Formula	Symmetry	System	Functional	Remark	Result	observed
cubic HoOH	F4̄3m, No. 216	-	SOGGA11	doubtful: the cell isn't fully relaxed	volume 12 Å³ per atom	-
orthorhombic Ga₄Se₄TeS	Imm2, No. 44	(1,1) superlattice	BEEF-vdW	-	hole mass (harmonic mean over directions) 0.479 m_e; median energy of the optical transitions 5.074 eV	-
rhombohedral magnesium zirconium titanium oxide (Mg₂ZrTiO₆)	R3, No. 146	(2,2) superlattice	r²SCAN	-	mean electron effective mass 4.72 electron masses	-
cubic iron germanide (Fe₃Ge)	Fm3̄m, No. 225	-	GGA-PBEsol	-	volume 11 Å³ per atom	Fe3Ge (P63/mmc): volume 12.21 Å³/atom (diffraction)
Sc2HfZrN4	P4/mmm	1 + 1 superlattice	HSE	-	density of states within about 0.4 eV of the Fermi level 0.174 states/eV per atom	-
orthorhombic Ni-Zn-Hg-Ga compound Ni₂ZnHgGa₂	Pmmm, No. 47	(1,1) superlattice	r²SCAN	doubtful: the average over energy may be far from the value at the Fermi level itself, and can even change the other way	density of states within about 0.4 eV of the Fermi level 0.386 states/eV per atom	-
hexagonal Ti₂SeS	P6̄m2, No. 187	(2,2) superlattice	PET-OMat-S (machine-learned potential)	-	volume 16 Å³ per atom	-
tetragonal MoPdCoNiGe₂	P4mm, No. 99	(1,1) superlattice	optB88-vdW	doubtful: it includes the strain energy of another functional's geometry	formation energy -0.1 eV per atom	-
orthorhombic iron ruthenium aluminum phosphide (FeRuAlP)	Pmm2, No. 25	(2,2) superlattice	r²SCAN	doubtful	volume 13 Å³ per atom	-
rhombohedral strontium bismuth bromide (Sr₂BiBr)	R3̄m, No. 166	-	PBEsol+D3	-	formation energy -1.6 eV per atom	-
tetragonal nickel palladium boride (NiPdB)	P4/mbm, No. 127	(1,1) superlattice	SOGGA11	-	volume 11 Å³ per atom	-
monoclinic Cs₂AuCuTeSe	C2/m, No. 12	(2,2) superlattice	r2SCAN+D4	-	volume 40 Å³ per atom	-
orthorhombic Ca-Pt-Al compound Ca₂Pt₂Al	Immm, No. 71	-	r²SCAN	-	density of states within about 0.4 eV of the Fermi level 0.395 states/eV per atom	-
trigonal Ce₂Au₂SiGe	P3m1, No. 156	(1,1) superlattice	MACE-MPA-0 (machine-learned potential)	-	elastic Debye temperature 239.3 K	-
Hf2Fe7	C2/m	-	PBEsol+DMFT	-	largest lasting moment of a d shell in the paramagnet 1.280 μB; largest instantaneous moment of a d shell 2.142 μB; mass enhancement of the quasiparticles 2.554	-
MnAl2Ge	P63/mmc	-	r²SCAN	-	volume 14 Å³ per atom	-
tetragonal platinum gallium silicide (PtGaSi)	P4/nmm, No. 129	-	r²SCAN	-	volume 17 Å³ per atom	-
orthorhombic TiNiPt₂AlGa	Pmm2, No. 25	(1,1) superlattice	r²SCAN	-	mean distance from Ga to its 12 nearest neighbours 2.710 Å	-
iron chloride (FeCl₂)	-	sheet, parallel-stacked bilayer, Cl on top of Cl	HSEsol	-	net magnetic moment 1.3 μB per atom	-
monoclinic HfTiWAl₂Ga	P2/m, No. 10	(2,2) superlattice	HSE	-	volume 17 Å³ per atom	-
rhombohedral Pb₂SeS	R3̄m, No. 166	(2,2) superlattice	GGA-PBEsol	-	shear modulus (Hill average) 31.61 GPa; Young's modulus (Hill average) 80.01 GPa; Poisson's ratio (Hill average) 0.266; longitudinal speed of sound in a polycrystal 3.498 km/s; transverse speed of sound in a polycrystal 1.976 km/s; elastic Debye temperature 218.3 K	-
cubic Ag-In-Bi compound Ag₄InBi	F4̄3m, No. 216	-	RPA@r2SCAN	-	formation energy 0.0 eV per atom	-
rhombohedral yttrium carbide (Y₅C)	R3̄m, No. 166	-	GGA-PBEsol	-	formation energy -0.1 eV per atom	-
tetragonal gold silver sulfide (AuAg₂S₂)	I4/mmm, No. 139	-	MS0	-	formation energy 0.0 eV per atom	-